{"compound": "Ni5PbAs", "space_group": "P4/mmm", "method": "HSE", "volume [Å³ per atom]": 13}
{"compound": "8H-ZnS", "system": "started as P63mc", "method": "TM", "volume [Å³ per atom]": 19, "experiment": "volume = 19.71 Å³/atom (8-layer polytype, diffraction)"}
{"compound": "Sr3Hg2P4 (strontium mercury phosphide)", "space_group": "C2/m, #12", "method": "PET-OMat-S (machine-learned potential)", "volume [Å³ per atom]": 25}
{"compound": "Zr3S", "space_group": "P6322", "method": "GGA-PBEsol", "volume [Å³ per atom]": 21}
{"compound": "V2NbCu3", "space_group": "P4/mmm", "method": "GGA-PBEsol", "volume [Å³ per atom]": 13}
{"compound": "C2Si5", "space_group": "R3m, #160", "method": "GGA-PBEsol", "volume [Å³ per atom]": 13}
{"compound": "intermetallic Ca3Mg3In2Ga", "space_group": "P-62m, #189", "method": "HSE", "volume [Å³ per atom]": 27}
{"compound": "CrPb", "space_group": "P213", "method": "r²SCAN", "remark": "not the ground state", "volume [Å³ per atom]": 23}
{"compound": "Hf3SSe3Te2", "space_group": "Cm, #8", "method": "rev-vdW-DF2", "volume [Å³ per atom]": 26}
{"compound": "intermetallic Nb3Ir", "space_group": "Pm-3n, #223", "system": "+1.2% biaxial strain in the (111) plane", "method": "MACE-MPA-0 (machine-learned potential)", "volume [Å³ per atom]": 18, "experiment": "unstrained Nb3Ir (Pm-3n): volume = 16.89 Å³/atom (diffraction)"}
{"compound": "AgCu", "space_group": "P4/mmm", "method": "r²SCAN", "volume [Å³ per atom]": 14}
{"compound": "Mg2LaSmCu4", "space_group": "P-6m2", "method": "GGA-PBEsol", "volume [Å³ per atom]": 20}